Simulation summary

Formula & Symmetry & System & Theory & Remark & Highest optical phonon frequency at Γ [cm⁻¹] & experiment \\
\hline
SrZrO$_3$ (strontium zirconate) & Amm2 & - & PBEsol & without LO-TO splitting & 571 & - \\
HfNiLi$_2$S$_4$ & P2/m & - & PBE & without LO-TO splitting & 398 & - \\
wurtzite zinc selenide & - & - & PBEsol & without LO-TO splitting & 214 & ZnSe (zinc blende, F-43m): highest zone-centre phonon = 205 cm⁻¹ (powder, 300 K, Raman scattering) \\
Y$_2$LuN$_3$ & Immm & - & MACE-MPA-0 (machine-learned potential) & without LO-TO splitting & 490 & - \\
NiRuSi$_2$ & P2$_1$ & -3% uniaxial strain along [001] & MACE-MPA-0 (machine-learned potential) & without LO-TO splitting & 382 & - \\
VHf$_4$C$_5$ & R$\bar{3}$m & - & PET-OMAD-S (machine-learned potential) & without LO-TO splitting & 690 & - \\
alpha′-InAg$_3$ & Pm$\bar{3}$m & - & PBE+D3(BJ) & without LO-TO splitting & 163 & - \\
ordered TiSi$_{0.5}$Ge$_{0.5}$ & Pmmm & +1.2% biaxial strain in the (100) plane & PBE & without LO-TO splitting & 352 & - \\
Al$_4$FeHgSe$_8$ & F$\bar{4}$3m & - & MACE-MPA-0 (machine-learned potential) & without LO-TO splitting & 327 & - \\
Al$_4$P$_2$AsSb & Pmm2 & -3% biaxial strain in the (010) plane & LDA & without LO-TO splitting & 439 & - \\
rutile-type calcium bromide & - & +1% uniaxial strain along [110] & PBEsol & without LO-TO splitting & 210 & - \\
Sr2PbSnF8 & P4mm & - & SevenNet-l3i5+D3(BJ) (machine-learned potential) & without LO-TO splitting & 450 & - \\